formula	symmetry	theory	E_f [eV atom⁻¹]	experiment
LaNi2NO5	P-1	r2SCAN+U	-1.69	-
ordered In0.5Ga1.5S3	C2/m	r2SCAN+rVV10	-0.78	-
Ce3EuErN5	P-3m1	r2SCAN meta-GGA	-1.69	-
Al2N	Pc	r2SCAN meta-GGA	-1.01	-
MnAl(AsO4)2	P2_12_12	HSE06 hybrid DFT	-1.76	-
ScTi3Mn8	Cm	r2SCAN meta-GGA	-0.12	-
CuMoO3	C2/c	r2SCAN meta-GGA	-1.60	-
CaIr2O5	P2/m	r2SCAN meta-GGA	-1.50	-
ClF3	Pnma	r2SCAN meta-GGA	-0.67	-
TiNb2S4	Pnnm	DFT (PBEsol)	-1.36	-
MoS	C2/m	r2SCAN+rVV10	-0.68	-
ScWRe2C3	P3m1	r2SCAN meta-GGA	-0.23	-
Zr2Mn3Be14	R-3m	r2SCAN meta-GGA	-0.11	-
U3Si	I4/mmm	DFT (PBEsol)	-0.24	U3Si (I4/mcm): formation enthalpy = -100 kJ/mol, or -0.27 eV/atom (fluorine bomb calorimetry)
La2Co4Cu5Ag	Cmmm	r2SCAN meta-GGA	-0.04	-
BiCo2GaO5	P21/c	r2SCAN+U+rVV10	-1.47	-
Mg7B	R-3m	r2SCAN meta-GGA	-0.03	-
Ca2PdZrO6	P2_1/c	r2SCAN meta-GGA	-2.62	-
HgAs2S4	C2	r2SCAN meta-GGA	-0.16	-
marcasite-type RuN2	-	r2SCAN meta-GGA	0.27	-
V2OCl4	P-1	HSE06+D3	-1.88	-
Ag2MgI4	I-42m	r2SCAN meta-GGA	-0.69	-
BaSr6Ga4HfTa4O24	P1	r2SCAN meta-GGA	-3.03	-
La7V8O24	P1	r2SCAN meta-GGA	-3.24	-